Simulation summary

VGe2Sb [#160] / LDA+SOC (remark: doubtful: it includes the strain energy of another functional's geometry) / formation enthalpy: 0.17 eV atom⁻¹
ZrSnS3Se [P3m1] / B3LYP / calculated largest spacing between adjacent energy levels near the Fermi level: 1.706 eV / calculated E_gap (HOMO-LUMO): 1.706 eV
MnP-type IrSi, (001)-oriented surface, 9.4 Å film / DFT (PBEsol) / density of states within about 0.2 eV of the Fermi energy: 0.513 states/eV per atom
Sn3N4 [#141] / mBJ / calculated largest spacing between adjacent energy levels near the Fermi level: 1.427 eV / calculated E_gap (HOMO-LUMO): 1.427 eV; vs experimental value: Sn3N4 (Fd-3m): band gap = 1.6 eV (powder, soft X-ray absorption and emission spectroscopy)